LaOs2Cd2C (P4/mmm) / DFT-HSE06 / enthalpy of formation 0.12 eV per atom
La2As (I4/mmm) / MACE-MPA-0 (machine-learned potential) / enthalpy of formation -0.99 eV per atom
CrTa4ZrB6 (P2/m) / HSE12s / volume per atom 11.8 Å³ per atom
Na2CaBr4 (I4/mmm) / LAK / volume per atom 34.6 Å³ per atom
orthorhombic BaSi2, -1.5% biaxial strain parallel to (010) / DFT-r2SCAN / volume per atom 28.9 Å³ per atom; vs lab value: unstrained BaSi2 (Pnma): volume 29.03 Å³/atom (diffraction)
ZrMo2SnSe8 (P2/m), at 4 GPa / DFT-HSE06 / calculated energy gap 0.00 eV
Ta2VFe3 (R-3m), +4.5% biaxial strain parallel to (0001) / DFT (LDA) / density of states within about 0.2 eV of the Fermi energy 1.301 states/eV per atom / maximum site-projected spin moment 0.000 Bohr magnetons / energy relative to the unstrained structure 65.79 meV/atom / mean in-plane stress (negative in compression) 17.75 GPa
Al5Sb3Te3 (Pmm2), +1.5% biaxial strain parallel to (001) / DD-RSH-CAM / calculated energy gap 1.42 eV
Rh6PdCu (C2/m), +1.5% (001) biaxial strain, out-of-plane dimension fixed / PET-OMat-S (machine-learned potential) / energy relative to the unstrained structure 9.448 meV/atom / mean in-plane stress (negative in compression) 6.968 GPa
LaPd4Ga (Cmmm) / DFT-HSE06 / density of states within about 0.2 eV of the Fermi energy 0.238 states/eV per atom
B20 CrSi / LAK / density of states within about 0.2 eV of the Fermi energy 0.904 states/eV per atom
CrWN2 (Cm), -1.5% biaxial strain parallel to (001) / DFT-PBEsol / largest N–ligand distance in the first coordination shell 2.117 angstrom / ε⊥ (normal to the (001) plane) 0.981 %
Sb2SSe2 (C2/m), external pressure of 0.5 GPa / rev-vdW-DF2 / CBM effective mass 0.15 m₀
MnFe (Cmmm), -2.4% biaxial strain parallel to (010) / HSE12s / calculated energy gap 0.00 eV
Ni7Cu2 (P-31m) / DFT-r2SCAN / isotropic aggregate VS 3.108 km/s / θD from elastic constants 469.6 K
Sb2As2Te3 (Pm), at 3 GPa / r²SCAN+D3(BJ) / largest As–ligand distance in the first coordination shell 3.115 angstrom / relative volume change -6.541 %
Ag3P (Pm-3m) / HISS / volume per atom 27.7 Å³ per atom
Zr3NbMg2C2 (P3m1) / DFT-PBEsol / volume per atom 17.8 Å³ per atom
CrN (P63/mmc), -2% uniaxial strain along [1-100] / DFT-r2SCAN / average lateral strain 0.425 %
La2Rh3Hg (R-3m) / PET-MAD-S 1.6 (machine-learned potential) / enthalpy of formation -0.64 eV per atom
PbGe2SSe2 (Imm2), external pressure of 4 GPa / CHGNet 0.3.0 (machine-learned potential) / volume per atom 22.8 Å³ per atom
Sr6IrO (P-31m), uniaxial strain ε = +1.6% along [0001] / PET-OMAD-S (machine-learned potential) / energy relative to the unstrained structure 1.747 meV/atom / uniaxial stress (tension positive) 0.897 GPa
SnBr4 (C2/c), external pressure of 8 GPa / PBEsol+D3 / hole effective mass mh* harmonically averaged over directions 0.437 m₀
V3IrGaTe8 (R3m) / TM / net magnetic moment μ 0.12 μ_B/atom